Calculated properties

| Formula | Space group | System | experiment | Theory | Remark | Result |
|---|---|---|---|---|---|---|
| Sr2Ag4ZnSn3 | C222 | Eu substituting for Sr, 1 in 6 | - | EV93 | - | mean density of states in a window of roughly ±0.4 eV centred on EF 0.618 states/eV per atom; spin polarization around the Fermi energy 29.06 %; net spin magnetic moment per cell 7.469 μB; maximum local spin moment 6.570 μB |
| ZrNiCu4 | F-43m | neutral Ni-on-Cu antisite, 24-atom cell | - | HISS | - | mean density of states in a window of roughly ±0.4 eV centred on EF 0.338 states/eV per atom |
| monoclinic NaTi5Se8 | C2/m, #12 | neutral V(Se) center (site 4 of 4), 28-atom cell | - | DFT-LDA | - | mean density of states in a window of roughly ±0.4 eV centred on EF 0.757 states/eV per atom |
| orthorhombic Co3Ni3In2 | Fmmm, #69 | - | - | HSE06 hybrid DFT | - | mean density of states in a window of roughly ±0.4 eV centred on EF 0.349 states/eV per atom; spin polarization around the Fermi energy -24.39 %; maximum local spin moment 1.961 μB |
| Ta5VSn2 | P-4m2 | Mn substituting for V, 1 in 4 | - | r2SCAN+rVV10 | - | mean density of states in a window of roughly ±0.4 eV centred on EF 0.859 states/eV per atom; spin polarization around the Fermi energy -17.40 %; net spin magnetic moment per cell 4.368 μB; maximum local spin moment 3.332 μB |
| tetragonal SrIn6Ga2 | P4/mmm, #123 | Tl(Ga) center, 1 in 8 | - | vdW-DF2 | - | mean density of states in a window of roughly ±0.4 eV centred on EF 0.450 states/eV per atom |
| monoclinic Sc4GeTe4 | C2/m, #12 | Bi(Te) center (4-fold site), 1 in 24 | - | DFT-LDA | - | mean density of states in a window of roughly ±0.4 eV centred on EF 0.233 states/eV per atom |
| rhombohedral Ti2Ta2Ru3Cu | R3m, #160 | Pt(Cu) center, 1 in 4 | - | BEEF-vdW | - | mean density of states in a window of roughly ±0.4 eV centred on EF 0.836 states/eV per atom |
| orthorhombic MnCoAl12 | Amm2, #38 | - | - | GGA-PBEsol | - | mean density of states in a window of roughly ±0.4 eV centred on EF 0.351 states/eV per atom |
| orthorhombic Ge3Si3C2 | Pmm2, #25 | - | - | TM | - | mean density of states in a window of roughly ±0.4 eV centred on EF 0.074 states/eV per atom |
| ScCoGa3 | Pm-3m | Si substituting for Ga (14-fold site), 1 in 18 | - | GGA-PBEsol | - | mean density of states in a window of roughly ±0.4 eV centred on EF 0.464 states/eV per atom |
| tetragonal Sr2Au4AlSn3 | P-4m2, #115 | neutral V(Sr) center, 30-atom cell | - | r2SCAN+SOC | - | mean density of states in a window of roughly ±0.4 eV centred on EF 0.407 states/eV per atom |
| Mg2YPd4Zn | R-3m | neutral Y-on-Mg antisite, 32-atom cell | - | MS-B86bl | - | mean density of states in a window of roughly ±0.4 eV centred on EF 0.421 states/eV per atom |
| Ca3Cu7Zn2 | R-3m | - | - | HSE06 hybrid DFT | - | mean density of states in a window of roughly ±0.4 eV centred on EF 0.384 states/eV per atom |
| Co2TiO4 | Imma | - | Co2TiO4 (alloy, Fd-3m): ordered moment = 2.11 μB (for Co, 1.6 K, neutron powder diffraction) | GGA-PBEsol | not the ground state; doubtful: the moment doesn't fit the electron count, so bands are partly filled on this k-mesh | mean density of states in a window of roughly ±0.4 eV centred on EF 0.712 states/eV per atom; spin polarization around the Fermi energy -56.21 %; maximum local spin moment 2.499 μB |
| tetragonal TiRh2Si | I4/mmm, #139 | neutral Rh(Ti) center, 32-atom cell | - | r2SCAN+SOC | - | mean density of states in a window of roughly ±0.4 eV centred on EF 0.434 states/eV per atom |
| orthorhombic HfPdAu2 | Pmmn, #59 | neutral Hf(Au) center, 32-atom cell | - | r2SCAN+rVV10+SOC | - | mean density of states in a window of roughly ±0.4 eV centred on EF 0.420 states/eV per atom |
| cubic Ca6InO8 | Fm-3m, #225 | - | - | DFT-LDA | - | mean density of states in a window of roughly ±0.4 eV centred on EF 0.644 states/eV per atom |
| monoclinic W3ReSe7Te | Pm, #6 | P(Se) center (site 1 of 7), 14.3% P | - | HSEsol | doubtful: the average over energy may be far from the value at the Fermi level itself, and can even change the other way | mean density of states in a window of roughly ±0.4 eV centred on EF 0.032 states/eV per atom |
| tetragonal TiWCo3Al3 | P-4m2, #115 | - | - | HSE06 hybrid DFT | - | mean density of states in a window of roughly ±0.4 eV centred on EF 0.259 states/eV per atom; spin polarization around the Fermi energy -17.45 %; maximum local spin moment 2.068 μB |
| orthorhombic Sr3Zn6Ga3Pb2Ge | Fmm2, #42 | - | - | GGA-PBEsol | - | mean density of states in a window of roughly ±0.4 eV centred on EF 0.274 states/eV per atom; SrZn2GaGe–SrZn2GaPb mixing energy (I4mm endmembers as reference) 4.098 meV per atom |
| MnFeCo2Ni6 | P21/m | - | - | GGA-PBEsol | - | mean density of states in a window of roughly ±0.4 eV centred on EF 1.082 states/eV per atom; spin polarization around the Fermi energy -39.05 %; maximum local spin moment 3.009 μB; MnFe3Ni6–MnCo3Ni6 mixing energy (P21/m endmembers as reference) -3.299 meV per atom |
| α-TiAu | - | Na(Ti) center, 12.5% Na | - | GGA-PBEsol | - | mean density of states in a window of roughly ±0.4 eV centred on EF 0.857 states/eV per atom |
| monoclinic TaW3S4Se4 | Pm, #6 | Sb(W) center (site 3 of 3), 1 in 6 | - | HSEsol | - | mean density of states in a window of roughly ±0.4 eV centred on EF 0.277 states/eV per atom |